In experiments on LiO (P63/mmc), the bulk modulus is 94.77 GPa (powder, synchrotron XRD in a diamond anvil cell to 57 GPa). LiO (lithium peroxide) (P6̄m2) was studied in WC, where its incompressibility equals 78 GPa. AsGa₅P₂Sb₂ (Imm2) was studied in PBEsol, where its incompressibility equals 66 GPa. Within MACE-MPA-0 (machine-learned potential), Al₈Ir₂W (Immm) is found to have an incompressibility of 173 GPa. When SiO2 (amorphous, fused quartz) is measured, the bulk modulus is 36.5 GPa. β-cristobalite SiO2 (I-42d) was studied in r²SCAN, where its incompressibility equals 24 GPa.